* AlBN2 in P-6m2, no. 187: DFT-LDA (remark: doubtful: it relaxed to a cell whose proportions differ from the given one's by over 8%) formation enthalpy -0.89 eV/atom
* BaCaTi2O6 in Pmm2, +3% uniaxial strain along [010]: DFT (r2SCAN) lattice constant a 3.892 angstrom, cell length b 8.037 angstrom, lattice parameter c 3.973 angstrom, mass density 4.933 g/cm^3, average nearest-neighbor distance 2.057 angstrom, minimum distance from O to its nearest neighbors 1.841 angstrom
* hcp Tc in P63/mmc, no. 194: DFT (PBE) bulk modulus 302 GPa [measured: bulk modulus 281 GPa (hcp, polycrystal, 298 K)]
* TaAsCl in P-6m2, no. 187: PBE+D3(BJ) average DOS within approximately ±0.2 eV of the Fermi level 0.458 states/eV per atom
* Mn2STe in P21/m, no. 11, under uniaxial strain of -2.4% in the [001] direction: SevenNet-0 (machine-learned potential) V/N 20.3 Å^3/atom
* BiAsSTe2 in R3m, no. 160: MACE-MPA-0+D3(BJ) (machine-learned potential) c44 10.78 GPa, Poisson's ratio (Hill) 0.206
* SiO2 in I-4, no. 82, +0.75% (110) biaxial strain: PBE+D3 computed E_g^dir 5.613 eV [measured: unstrained SiO2 (P42/mnm): optical gap 8.75 eV (single crystal, 290 K, optical absorption threshold)]
* ZnTe in F-43m, +1% biaxial strain in the (111) plane: DFT (PBE) (remark: doubtful) average high-frequency dielectric constant 9.226 [measured: unstrained ZnTe (cubic, F-43m): electronic permittivity 7.3 (300 K)]
* Cr2WMoN4 in P3m1: SevenNet-l3i5 (machine-learned potential) G_Hill 94.65 GPa, polycrystalline Young's modulus (Hill) 259.0 GPa, c11 475.9 GPa, c12 246.5 GPa, c13 197.1 GPa, c33 749.5 GPa
* Zr3TiS5Se3 in P3m1, no. 156: rVV10 mass density 4.262 g/cm^3, average nearest-neighbor distance 2.588 angstrom, lattice constant a 3.692 angstrom, lattice parameter c 23.72 angstrom, average of the 6 shortest interatomic distances from the Zr site 2.625 angstrom
* Al4Te2SeS in P3m1, no. 156: GLLB-SC (remark: doubtful) CBM effective mass 0.46 mₑ
* NbP in I41md, no. 109, +1% (001) biaxial strain: PET-MAD-S 1.6+D3(BJ) (machine-learned potential) energy relative to the unstrained structure 3.144 meV atom⁻¹, average of the two in-plane principal stresses (tension taken as positive) 3.153 GPa
* Cd2LaSbO6 in R-3, no. 148: DFT (PBEsol) (remark: doubtful) mass density 6.877 g/cm^3, lattice parameter c 14.48 angstrom
* V3PdCd8 in P4/mmm, no. 123: optB86b-vdW (remark: not the ground state) net spin moment 0.71 μB/atom
* Sc3AlN in Pm-3m, on the lattice of Sc3InN: DFT-LDA average DOS within approximately ±0.2 eV of the Fermi level 0.453 states/eV per atom, G_Hill 89.57 GPa, polycrystalline Young's modulus (Hill) 211.0 GPa, c11 231.4 GPa, c12 48.06 GPa, c44 88.20 GPa [measured: unstrained Sc3AlN (cubic, Pm-3m): Young's modulus 249 GPa]
* Ga2Al2PAs3 in P-4m2, no. 115: HSE06@PBE computed electronic band gap 1.90 eV